r²SCAN predicts that RhPdAuBi [F-43m] has a 400–700 nm absorption cross section per volume of a sphere in water in the small-particle limit of 16 μm²/μm³ and a 700–1350 nm absorption cross section per volume of a sphere in water in the small-particle limit of 5.6 μm²/μm³.
r²SCAN gives Ni6GaSn [P4/mmm] a maximum spin moment within an atomic sphere of 0.52 μB.
r²SCAN gives La2AcGaN4 [Cmcm] an occupation n_4p per Ga atom of 1.0, an occupied Ga 4p band center relative to the valence band maximum of -3.10 eV, an occupation n_6d per Ac atom of 1.3, an occupied Ac 6d band center relative to the valence band maximum of -2.12 eV, an occupation n_5f per Ac atom of 0.4 and an occupied Ac 5f band center relative to the valence band maximum of -2.11 eV.
r²SCAN gives Hf2Pt2Sn [P4/mbm] a reflectivity for light of wavelength 450 nm of 55 %, a reflectivity for light of wavelength 550 nm of 55 %, a reflectivity for light of wavelength 633 nm of 57 % and a reflectivity for light of wavelength 650 nm of 58 %.
r²SCAN predicts that Y2Ag3AuAl4 [P-4m2] has a lightness (L*) of 72, a redness (a*) of 10, a CIE b* of 0.00 and a colour coordinate C* (CIELAB) of 10.
r²SCAN predicts that U2OsC2 [I4/mmm] has an unscreened Drude plasma energy of 2.61 eV, a minimum unscreened ħω_p over polarizations of 0.63 eV, a lowest plasmon energy of 17.26 eV, a solar absorptance at zero transmittance of 42 %, a light transmittance τv of a 10 nm layer of 20 % and a spectral width of the indefinite-permittivity range of 0.00 eV.
r2SCAN shifted to the HSE06 gap gives K3PaTa2O9 [P-3m1] a static refractive index n(0) of 2.03, an ion-clamped dielectric constant of 4.13, a n(589 nm) of 2.08, a long-wavelength refractive-index anisotropy of 0.000, a Δn at 589 nm of 0.001 and an Abbe coefficient of 28.
r2SCAN+rVV10 predicts that BiSbTe3 [P2_1/m] has a ⟨q_Bader⟩(Bi) of 0.77 e, a ⟨q_Bader⟩(Sb) of 0.65 e and a ⟨q_Bader⟩(Te) of -0.47 e.
r2SCAN+rVV10 shifted to the HSE06 gap predicts that ScPuI6 [C2/m] has a refractive index for 589 nm light polarised at an angle of 3° to the b-axis of 2.10, a refractive index for 589 nm light polarised at an angle of 3° to the a-axis of 2.11 and a refractive index for 589 nm light polarised parallel to the c-axis of 2.35.
r2SCAN+U predicts that Fe3(SO4)4·2H2O [P2_1/c] has a maximum spin moment within an atomic sphere of 4.05 μB and a stabilization energy of the best altermagnetic state over the best competing magnetic state of -3.8 meV per magnetic atom.
r²SCAN predicts that YMg4Al2 [Cmmm] has a spectral width of the indefinite-permittivity range of 0.00 eV and a ⟨ε2^inter⟩ (800–2500 nm) of 38.
r2SCAN+rVV10 gives Rb3Nb6SBr17 [C2/c] a volume per atom of 27.8 Å^3/atom. Experiment gives it a volume of 28.09 Å³/atom (diffraction).
r²SCAN gives Sr2Au7Ga [P-4m2] a ⟨q_Bader⟩(Sr) of 1.49 e, a ⟨q_Bader⟩(Au) of -0.50 e and a ⟨q_Bader⟩(Ga) of 0.51 e.
r²SCAN predicts that MnPdZnGa [F-43m] has a minimum manganese–gallium bond distance d_min of 2.65 angstrom, a minimum manganese–zinc bond distance d_min of 2.65 angstrom and a minimum palladium–zinc bond distance d_min of 2.65 angstrom.
r²SCAN predicts that Ti3Al [Pm-3n] has a theoretical band gap of 0.00 eV. In the lab, Ti3Al (P63/mmc) shows a band gap of 0 eV (metallic, no gap).
r²SCAN predicts that ScRuPdSn [F-43m] has an orbital-resolved DOS at EF for Sc 3d (eV⁻¹ per Sc atom) of 0.53, an orbital-resolved DOS at EF for Ru 4d (eV⁻¹ per Ru atom) of 1.17, an orbital-resolved DOS at EF for Pd 4d (eV⁻¹ per Pd atom) of 0.47, an orbital-resolved DOS at EF for Sn 5s (eV⁻¹ per Sn atom) of 0.034 and an orbital-resolved DOS at EF for Sn 5p (eV⁻¹ per Sn atom) of 0.45.
r²SCAN gives hexagonal Laves phase MgCo2 an occupation n_3d per Co atom of 7.9 and a band center ε_3d − EF of occupied Co states of -2.69 eV.
r²SCAN predicts that LaNiPdGa [R3m] has a main component Vzz of the EFG tensor at La of -11.3 ×10²¹ V/m², a ηQ(La) of 0.00, a size of the La NMR quadrupolar coupling CQ of 56.2 MHz, a highest La NQR frequency of 12.0 MHz, a main component Vzz of the EFG tensor at Ni of 3.86 ×10²¹ V/m² and a ηQ(Ni) of 0.00.
r²SCAN predicts that Sc6CoIr5 [Cmmm] has a DOS(EF) (with SOC) of 0.21 per eV per atom and a SOC-corrected cohesive energy of 6.04 eV/atom.
r²SCAN gives Sr3IrO6 [P21/c] an electron m* (∥ b) of 0.85 m_e, an electron effective mass along the a axis of 1.1 m_e and an effective electron mass along c* of 30 m_e.
r²SCAN gives LaNiRuAs2 [P4/nmm] a shear modulus of 67.4 GPa, a Young's modulus of 174 GPa, a transverse contraction ratio of 0.29, a density ρ of 8.46 g/cc, a bulk modulus B of 138 GPa and an elastic anisotropy (universal index) of 0.22.
r²SCAN gives Sr2RuTaO6 [Fm-3m] a ⟨V_Bader⟩(Sr) of 16.1 Å3, a ⟨V_Bader⟩(Ru) of 11.1 Å3, a ⟨V_Bader⟩(Ta) of 8.8 Å3 and a ⟨V_Bader⟩(O) of 12.4 Å3.
r2SCAN+rVV10 gives Ca4HgCl8 [C2/m] a volume per atom of 29.2 Å^3/atom.
r²SCAN gives W5RuPt4 [P4/mmm] a theoretical Eg (with SOC) of 0.00 eV.